Simulation summary

Ca6ZrSe8 in Fm-3m, (111) plane strained biaxially by -1.2% by TASK → calculated Eg^dir 2.652 eV
MgZn2O3 in P3m1, +4.5% biaxial strain in the (0001) plane by CAM-B3LYP → calculated Eg^dir 5.907 eV [expt.: MgZn2O3 (alloy, P63mc): band gap = 3.99 eV (film, optical transmission)]
Al3BP4 in R3m by GW (G0W0 from r2SCAN) → calculated Eg^dir 2.168 eV
Cs2Al2As2S in C2/m by DFT-PBEsol → calculated Eg^dir 1.712 eV